| Compound | Space group | Case | Method | Remark | Result | experimental value |
|---|---|---|---|---|---|---|
| ordered Sc$_{0.5}$In$_{0.5}$N | P4/mmm, No. 123 | - | HSE06 | - | computed band gap 1.71 eV | - |
| Al$_{2}$GaN$_{3}$ | P3m1, No. 156 | - | BLYP | doubtful: it includes the strain energy of another functional's geometry | formation energy -1.34 eV per atom | - |
| molybdenum mononitride | P6$_{3}$/mmc, No. 194 | - | r2SCAN | - | volume 10.0 Å³ per atom | MoN (P63mc): volume = 10.01 Å³/atom (diffraction) |
| TiMoN | I4$_{1}$md, No. 109 | uniaxial [100] strain of +2.4% | PBE | - | volume 12.3 Å³ per atom | - |
| ordered CdSe$_{0.5}$Te$_{0.5}$ | C2, No. 5 | - | PBE+D3 | - | energy relative to the C222 order 3.179 meV/atom | - |
| ordered W$_{0.5}$Mo$_{1.5}$IrPt | Pmm2, No. 25 | - | PBE | doubtful: it includes the strain energy of another functional's geometry | formation energy -0.31 eV per atom | - |
| ordered ZnTe$_{0.25}$Se$_{0.75}$ | P$\bar{4}$3m, No. 215 | under an applied pressure of 4 GPa | PET-OMat-S+D3(BJ) (machine-learned potential) | - | volume 22.6 Å³ per atom | - |
| AlGaSe$_{3}$ | R32, No. 155 | - | PBEsol | - | shear modulus (Hill average) 30.68 GPa; Young's modulus (Hill average) 81.10 GPa; elastic constant C11 127.0 GPa; elastic constant C12 62.39 GPa; elastic constant C13 43.53 GPa; elastic constant C33 130.2 GPa | - |
| GaAlNAs | R3m, No. 160 | - | r2SCAN | - | density of states within about 0.2 eV of the Fermi level 0.114 states/eV per atom | - |
| Li$_{2}$Co$_{12}$As$_{7}$ | P$\bar{6}$, No. 174 | - | PBE | - | lattice constant a 9.290 Å; lattice constant c 3.590 Å | - |
| NaCl-type tin monophosphide | - | - | PBE | - | density 5.691 g/cm³; mean distance to the nearest neighbour 2.795 Å; lattice constant a 5.590 Å; mean distance from the P site to its 6 nearest neighbours 2.795 Å | density = 5.86 g/cm³ (NaCl type, high-pressure phase quenched to ambient, powder X-ray diffraction), a = 5.536 Å (NaCl type, high-pressure phase quenched to ambient, powder X-ray diffraction) |
| In$_{3}$PAs$_{2}$ | Pmm2, No. 25 | ε$_{biax}$ = +1% in the (001) plane | r2SCAN | without LO-TO splitting | highest zone-center phonon 318 cm⁻¹ | - |
| Ba2SnTiO6 | P4/mmm | -2% biaxial strain in the (001) plane | PET-MAD-S 1.6 (machine-learned potential) | - | volume 13.1 Å³ per atom | - |
| Nb3TaCN3 | Pmm2 | - | PET-OMat-S (machine-learned potential) | - | lowest optical phonon at the zone centre (negative if imaginary) -152.2 cm⁻¹ | - |
| Li2TaNbS6 | R-3 | -1% uniaxial strain along [0001] | PBEsol | - | computed band gap 0.00 eV | - |
| Pt$_{3}$CuAl$_{4}$ | R3, No. 146 | - | EAM (force field) | - | lowest optical phonon at the zone centre (negative if imaginary) 50.07 cm⁻¹ | - |